Computed values

With HSE06, we obtain for Cu2WTe4 (space group Pban) a calculated least direct gap of 1.18 eV and a calculated band gap with spin-orbit coupling of 0.94 eV. Calculations on CdAl2Br8 (cadmium tetrabromoaluminate) (space group Pc, No. 7) with HSE06 yield a calculated least direct gap of 4.41 eV. Calculations on BaO (barium oxide) (space group Cmcm, No. 63) with HSE06+D3 yield a calculated least direct gap of 4.03 eV, a calculated band gap with spin-orbit coupling of 3.74 eV, a density of 6.28 g/cm³ and an energy above competing phases of 123 meV/atom. As measured, BaO (NaCl type, Fm-3m) has a smallest direct gap of 3.98 eV (single crystal, 2 K, direct gap at X point). As measured, BaO (cubic, Fm-3m) has a density of 5.992 g/cm³ (single crystal, 298 K). As measured, BaO (phase not stated) has a band gap of 3.8 eV (123 to 303 K). Calculations on ordered AgInSe1.5S0.5 (space group C2, No. 5) with HSE06 yield a calculated least direct gap of 1.17 eV. With HSE06, we obtain for ZrWTeO8 (space group P1, No. 1) a calculated least direct gap of 3.54 eV and a calculated band gap with spin-orbit coupling of 3.21 eV. With HSE06, we obtain for double perovskite La2MgSnO6 a calculated least direct gap of 6.02 eV. Calculations on PbBiCuO2Te (space group P4/nmm, No. 129) with HSE06 yield a calculated least direct gap of 1.17 eV. With HSE06, we obtain for Cd2GeSiN4 (space group Pc) a calculated least direct gap of 3.02 eV, a calculated band gap with spin-orbit coupling of 2.60 eV, a density of 6.38 g/cm³ and an energy above competing phases of 74 meV/atom. With HSE06, we obtain for Hf2N2Po (space group Immm, No. 71) a calculated least direct gap of 1.02 eV and a calculated band gap with spin-orbit coupling of 0.74 eV. Calculations on Pb2O3 (lead sesquioxide) (space group P21/c, No. 14) with HSE06 yield a calculated least direct gap of 2.27 eV, a calculated band gap with spin-orbit coupling of 2.05 eV and a density of 9.84 g/cm³. Experimentally, it has a density of 10.05 g/cm³ (298 K). Calculations on Li5Ge2BO8 (space group P1, No. 1) with B3LYP yield a calculated least direct gap of 6.39 eV, a calculated band gap with spin-orbit coupling of 6.34 eV and a density of 3.40 g/cm³. Calculations on CsAlTe2 (space group I-42d) with HSE06 yield a calculated least direct gap of 2.98 eV and a calculated band gap with spin-orbit coupling of 2.81 eV. Calculations on CdZn2Te3 (space group Cc, No. 9) with r2SCAN+rVV10 yield a calculated least direct gap of 1.56 eV. With r2SCAN+U, we obtain for gamma-iron oxyhydroxide (space group Cmc21, No. 36) a calculated least direct gap of 2.37 eV. With HSE06, we obtain for RbSbO3 (space group R-3, No. 148) a calculated least direct gap of 4.80 eV and a calculated band gap with spin-orbit coupling of 4.57 eV. With HSE06+D3, we obtain for AlPS4 (space group I-4) a calculated least direct gap of 3.77 eV and a density of 2.44 g/cm³. With HSE06, we obtain for AgCuZnSnTe4 (space group I-4, No. 82) a calculated least direct gap of 0.43 eV and a calculated band gap with spin-orbit coupling of 0.19 eV. Calculations on Ca5Al2Si2N8 (space group Pbcn, No. 60) with HSE06 yield a calculated least direct gap of 4.01 eV. With HSE06, we obtain for Ta2O5 (tantalum pentoxide) (space group C2221, No. 20) a calculated least direct gap of 4.61 eV. Measurements on Ta2O5 (Amm2) find a band gap of 4.0 eV (powder, diffuse reflectance). With HSE06, we obtain for Li4BrCl3 (space group Pm-3m) a calculated least direct gap of 7.29 eV. Calculations on wurtzite silicon carbide with HSE06 yield a calculated least direct gap of 5.07 eV. As measured, SiC (cubic, F-43m) has a smallest direct gap of 6.0 eV (300 K). Calculations on La3LuMo6O24 (space group P1, No. 1) (no spin) with r2SCANh yield a calculated least direct gap of 4.67 eV and a density of 5.20 g/cm³. With HSE06, we obtain for Ba3TiO5 (space group I4/mcm, No. 140) a calculated least direct gap of 4.17 eV and a calculated band gap with spin-orbit coupling of 4.15 eV. With HSE06, we obtain for Li4SiO4 (lithium orthosilicate) (space group Cmcm, No. 63) a calculated least direct gap of 7.35 eV. Calculations on La4Ti3O12 (space group P21/c, No. 14) with r2SCANh yield a calculated least direct gap of 4.24 eV, a density of 5.95 g/cm³ and an energy above competing phases of 52 meV/atom. In the lab, La4Ti3O12 (R-3) shows a band gap of 3.95 eV (powder, diffuse reflectance onset). Calculations on TmAgS2 (space group P-421m, No. 113) with r2SCAN (remark: 4f levels left out) yield a calculated least direct gap of 1.69 eV. With HSE06, we obtain for Pr2ThS5 (space group Pnma) (remark: 4f levels left out) a calculated least direct gap of 2.19 eV and a calculated band gap with spin-orbit coupling of 2.12 eV. Calculations on Cd4Al6O13 (space group R-3, No. 148) with HSE06 yield a calculated least direct gap of 2.90 eV and a calculated band gap with spin-orbit coupling of 2.89 eV. Calculations on InAlO3 (space group C2/m, No. 12) with HSE06 yield a calculated least direct gap of 4.47 eV, a density of 5.36 g/cm³ and an energy above competing phases of 33 meV/atom. Calculations on LiCr4Mo(CO)20(C2HNF2)3(CN)F2 (space group P1) with HSE06 yield a calculated least direct gap of 2.52 eV. With HSE06, we obtain for Cd5ZnO6 (space group C2/m, No. 12) a calculated least direct gap of 1.07 eV. Calculations on Cs3Cu3Mg2ZnTe6 (space group Imm2, No. 44) with HSE06 yield a calculated least direct gap of 2.18 eV and a calculated band gap with spin-orbit coupling of 1.96 eV.